demicheleite-(Cl) (BiSCl) | SevenNet-0+D3(BJ) (machine-learned potential) | atomic volume 25.2 Å3/atom; vs lab value: volume 25.79 Å³/atom (diffraction)
BaTiO3 in C2221 | PET-OMat-S (machine-learned potential) | atomic volume 13.8 Å3/atom; vs lab value: BaTiO3 (R3m): volume 12.84 Å³/atom (diffraction)
GeSe2 in I-42d | PET-OMat-S (machine-learned potential) | atomic volume 30.0 Å3/atom
MnFe2Al in R-3m, -2% biaxial strain in the (11-20) plane | LDA | atomic volume 10.3 Å3/atom
MgZn3SnO6 in R3m | SevenNet-l3i5 (machine-learned potential) | atomic volume 12.3 Å3/atom
RuAl4 in C2/m, external pressure of 10 GPa | LDA | atomic volume 13.6 Å3/atom
Ba2TiSnO6 in Pmm2, at 12 GPa | rigid-ion Morse (force field) (remark: doubtful) | atomic volume 12.6 Å3/atom
NiAs-type MgTe in P63/mmc | r²SCAN | atomic volume 26.3 Å3/atom; vs lab value: MgTe (P63mc): volume 32.42 Å³/atom (diffraction)
CsSn2AsBr2 in P-6m2 | GGA-PBEsol | atomic volume 32.3 Å3/atom
Th2Ag in I4/mcm | r²SCAN | atomic volume 28.0 Å3/atom; vs lab value: volume 28.06 Å³/atom (diffraction)
Sn3HfO8 in C2/m | PET-OMat-S+D3(BJ) (machine-learned potential) | atomic volume 12.5 Å3/atom
InAlPAs in Pmm2, +1.5% biaxial strain in the (001) plane | MACE-MPA-0 (machine-learned potential) | atomic volume 25.0 Å3/atom
NiO in F-43m | GGA-PBE (remark: doubtful) | atomic volume 11.3 Å3/atom; vs lab value: NiO (Fm-3m): volume 9.12 Å³/atom (diffraction)
wurtzite BeTe in P63mc, -2.4% biaxial strain in the (0001) plane | GGA-PBE | atomic volume 21.8 Å3/atom
VWC in Pmn21, -1.6% uniaxial strain along [100] | GGA-PBE | atomic volume 11.7 Å3/atom
cubic PbTiO3 in Pm-3m, initial space group: Pm-3m | GGA-PBEsol | atomic volume 12.1 Å3/atom; vs lab value: PbTiO3 (P4mm): volume 12.68 Å³/atom (298 K, diffraction)